Simulation summary

[WC] SrNa2S2 in P-3m1, trigonal: cell volume per atom = 24.5 Å³/atom
[DD-PBE0] RbSc2Cl7 in Cmmm: calculated direct gap Eg,dir = 5.013 eV
[r²SCAN] Y2S2Te in P-3m1, trigonal: length of lattice vector a = 4.477 Å, cell parameter along the c axis = 7.670 Å, density = 4.609 g/cm³, average nearest-neighbor distance = 2.813 Å
[rVV10] La4Se3SAt4 in Cm, monoclinic: frequency of the lowest Γ-point optical mode (negative values denote imaginary frequencies) = 36.77 1/cm
[GGA-PBEsol] copper germanium sulphide in Imm2, orthorhombic: cell volume per atom = 18.0 Å³/atom
[r2SCAN+rVV10] Al4NiLaGe2 in R-3m, rhombohedral, (0001) plane strained biaxially by +2%: cell volume per atom = 19.9 Å³/atom
[MS-PBEl] Li3Nb4 in P6/mmm, hexagonal: calculated bandgap = 0.00 eV
[r2SCAN+D3(BJ)] Ga2In2S3Se in R3m, rhombohedral, (0001) plane strained biaxially by -1%: calculated direct gap Eg,dir = 1.446 eV
[HSE] Ir6CoFe2 in P-31m, trigonal (remark: doubtful; without LO-TO splitting): maximum zone-center phonon frequency (no LO-TO splitting) = 300 1/cm
[MACE-MPA-0 (machine-learned potential)] Ba2Zn2SiSn in P-6m2: formation energy from the elements = -0.42 eV/atom
[PET-OMAD-S (machine-learned potential)] antifluorite disodium selenide: cell volume per atom = 26.0 Å³/atom [measured: volume 26.31 Å³/atom (diffraction)]
[GGA-PBEsol] rhombohedral CuLaO3: formation energy from the elements = -2.09 eV/atom